Computed values

1. La$_{4}$N$_{2}$S$_{3}$ (space group C2/c), uniaxial strain ∥ [010]: +1.5%: r2SCAN meta-GGA volume 23.9 Å³ per atom
2. SnGe$_{2}$SiO$_{8}$ (space group C2/m): B3LYP volume 9.7 Å³ per atom
3. Ba$_{2}$CaPbTe$_{4}$ (space group P2/m): r2SCAN meta-GGA volume 38.7 Å³ per atom
4. AgHg$_{2}$InS$_{4}$ (space group I$\bar{4}$2m), uniaxial strain ∥ [001]: +2%: HSE06 hybrid DFT volume 25.5 Å³ per atom
5. CuTeF$_{6}$ (space group Fm$\bar{3}$m): DFT-LDA volume 16.3 Å³ per atom
6. Sn2Ge2SSe3 (space group R3m): DFT (PBEsol) (remark: doubtful: it relaxed to a cell whose proportions differ from the given one's by over 8%) volume 23.4 Å³ per atom
7. 1T-TaSe2 (space group P-3m1): r2SCAN+D3(BJ) volume 22.0 Å³ per atom [expt.: TaSe2 (P63/mmc): volume 21.58 Å³/atom (diffraction)]
8. Ba2Sr2ZnCd (space group Amm2): HSE06 hybrid DFT volume 43.3 Å³ per atom
9. ordered KSe$_{0.5}$S$_{0.5}$ (space group P6$_{3}$mc): optPBE-vdW volume 32.4 Å³ per atom
10. LaOF (space group F-43m): PET-OMat-S (machine-learned potential) volume 16.0 Å³ per atom [expt.: LaOF (R-3m): volume 15.96 Å³/atom (diffraction)]
11. diplatinum silicide (space group I4/mmm), uniaxial strain ∥ [001]: +1%: AM05 volume 15.3 Å³ per atom [expt.: unstrained Pt2Si (I4/mmm): volume 15.49 Å³/atom (diffraction)]
12. AgP2 (space group P21/c), +2% biaxial strain in the (100) plane: DFT (PBEsol) volume 18.7 Å³ per atom [expt.: unstrained AgP2 (P21/c): volume 18.76 Å³/atom (diffraction)]
13. NbMoS$_{2}$Se$_{2}$ (space group P$\bar{6}$m2): GFN1-xTB (tight binding) (remark: doubtful: it relaxed to a cell whose proportions differ from the given one's by over 8%) volume 17.6 Å³ per atom
14. Au4Cu (space group I4/mmm): WC volume 16.0 Å³ per atom
15. ScGaAl$_{2}$N$_{4}$ (space group Cmmm): TM volume 9.4 Å³ per atom
16. NbMoVCrC2 (space group P4mm): r2SCAN meta-GGA volume 11.5 Å³ per atom
17. SbInS$_{3}$ (space group P2$_{1}$/m): DFT (PBEsol) volume 24.2 Å³ per atom
18. PtSi2 (space group Pnnm): DFT (PBEsol) volume 15.8 Å³ per atom
19. AgSc$_{2}$AsSe$_{2}$ (space group I$\bar{4}$m2): r2SCAN meta-GGA volume 27.8 Å³ per atom
20. HgPAs (space group R3m): PET-OMat-S (machine-learned potential) (remark: doubtful: it relaxed to a cell whose proportions differ from the given one's by over 8%) volume 27.9 Å³ per atom
21. SnGe$_{5}$P$_{6}$ (space group Cm), pressure: 3 GPa: HSE06+D3(BJ) volume 20.2 Å³ per atom
22. Ni2AuCu3 (space group P4/mmm): MACE-MPA-0 (machine-learned potential) volume 12.7 Å³ per atom
23. InGa$_{5}$P$_{3}$Sb$_{3}$ (space group P3m1): r2SCAN meta-GGA volume 25.4 Å³ per atom
24. Pd$_{5}$ZnAs (space group P4/mmm): vdW-DF3-opt1 volume 15.3 Å³ per atom
25. cubic barium zirconate (space group Pm$\bar{3}$m): PET-MAD-S 1.6 (machine-learned potential) volume 14.8 Å³ per atom [expt.: volume 14.73 Å³/atom (diffraction)]
26. GaInNAs (space group Pmn2$_{1}$), (001) biaxial strain, ε = -3%: PET-OMat-S (machine-learned potential) volume 18.9 Å³ per atom
27. indium(I) chloride (space group Cmcm), (001) biaxial strain, ε = +1.5%: DFT (PBEsol) volume 27.9 Å³ per atom [expt.: unstrained InCl (P213): volume 29.56 Å³/atom (diffraction)]
28. scheelite scandium vanadate, (001) biaxial strain, ε = +0.75%: r2SCAN+rVV10 volume 10.4 Å³ per atom [expt.: unstrained ScVO4 (I41/amd): volume 11.72 Å³/atom (diffraction)]
29. PdNi$_{2}$Ge$_{4}$ (space group R$\bar{3}$m), (0001) biaxial strain, ε = +3%: GAM volume 16.7 Å³ per atom
30. Pb$_{3}$Sn$_{2}$S$_{3}$Se$_{2}$ (space group R3m), pressure: 2 GPa: DFT (PBEsol) volume 25.1 Å³ per atom
31. Sn$_{2}$TiSiO$_{6}$ (space group R3): rVV10 volume 14.9 Å³ per atom
32. CoNiGeSi$_{3}$ (space group R3m), uniaxial strain ∥ [0001]: +0.8%: vdW-DF-C09 volume 13.6 Å³ per atom